Computed values

Crystal	Space group	System	observed	Method	Remark	E_vac − E_VBM [eV]
(11-20) lanthanum yttrium oxide surface	P3m1, #156	d_slab = 7.6 Å	-	DFT-PBE	-	4.17
BiSb₃SeS₃Te₂	-	freestanding sheet	-	DFT-PBEsol	doubtful	5.79
Al3BiAsSb	P3m1	(11-20) surface, 8.6 Å film	-	DFT (LDA)	-	4.97
ordered Mg₀.₈Zn₀.₂O	-	(100) slab, approx. thickness: 9 Å, orientation: {211} (parent cubic basis), substitution: Sn for outermost Mg	-	DFT-HSE06	-	6.23
ordered Sn₀.₅Ge₀.₅Se	Pmc2₁, #26	freestanding sheet, number of layers: 1	-	HSEsol	doubtful	5.22
cadmium fluoride	-	(111) slab, ~10 Å thick	-	DFT-r2SCAN	-	8.48
beta-Si3N4	P63/m	(0001) surface, 5.9 Å film	-	HSE06@PBE	-	7.05
(11-20) CuPt-ordered GaAs₀.₅Sb₀.₅ surface	-	d_slab = 4.2 Å	-	DFT-r2SCAN	-	5.26
(010) ordered Ga₀.₅Al₁.₅S₃ surface	Cm, #8	d_slab = 5.4 Å	-	vdW-DF	-	5.85
ordered MoS₀.₅Se₁.₅	Pmn2₁, #31	freestanding sheet, layer count 2	-	HSEsol	doubtful	5.94
1T-platinum disulfide	-	freestanding sheet, layer count 4	-	DFT-PBE	-	5.42
cuprite (cuprous oxide)	-	(111) surface, d_slab = 4.9 Å	ionisation energy = 5.62 eV (cuprite, simple cubic, (111) face, 300 K, photoemission with 6 eV laser light)	PBEsol+U	-	5.56
(11-20) ordered AlP₀.₂As₀.₆Sb₀.₂ surface	R3m, #160	d_slab = 4.0 Å	-	DFT-PBEsol	-	5.61
MoSSe	P-3m1, #164	freestanding sheet, layer count 3	-	vdW-DF-cx	doubtful	4.74
(010) PtPdSe₄ surface	P2₁/c, #14	d_slab = 5.9 Å	-	HSE06@PBE	-	5.80
(100) PbSn₄Se₅ surface	I4/mmm, #139	d_slab = 8.5 Å	-	DFT-PBEsol	-	4.52